{"formula": "trigonal In5AlP4Sb2", "sg": "P3m1", "case": "+1.5% [1-100] uniaxial strain", "xc": "HSE06", "calculated bandgap [eV]": 0.0}
{"formula": "orthorhombic Li5AgCu4", "sg": "Cmmm", "case": "-2.25% [100] uniaxial strain", "xc": "MACE-MPA-0 (machine-learned potential)", "ΔE vs. the undeformed cell [meV per atom]": 0.817, "uniaxial tensile stress (negative in compression) [GPa]": -0.788}
{"formula": "trigonal HfCr2SiC4", "sg": "P3m1", "xc": "optPBE-vdW", "remark": "doubtful: the average over energy may be far from the value at the Fermi level itself, and can even change the other way", "electronic DOS in a window of about ±0.2 eV centered on the Fermi energy [states/eV per atom]": 0.451}
{"formula": "trigonal SrCaAu2Zn2", "sg": "P-3m1", "xc": "BEEF-vdW", "formation energy from the elements [eV/atom]": -0.6}
{"formula": "monoclinic Cu4SnSiS6", "sg": "Cm", "xc": "r2SCAN+SOC", "average volume per atom [Å³/atom]": 19}
{"formula": "tetragonal Li2CdSnTe4", "sg": "I-42m", "xc": "PET-OMat-S (machine-learned potential)", "average volume per atom [Å³/atom]": 34}
{"formula": "orthorhombic GeHfO4", "sg": "Cmmm", "xc": "GGA-PBEsol", "average volume per atom [Å³/atom]": 11, "observed": "GeHfO4 (I41/a): volume = 10.34 Å³/atom (diffraction)"}
{"formula": "monoclinic AuTlI3Br", "sg": "Cc", "xc": "r²SCAN", "remark": "doubtful: it includes the strain energy of another functional's geometry", "ΔE_mix vs. C2/m AuTlBr4 and C2/m AuTlI4 [meV per atom]": -0.222}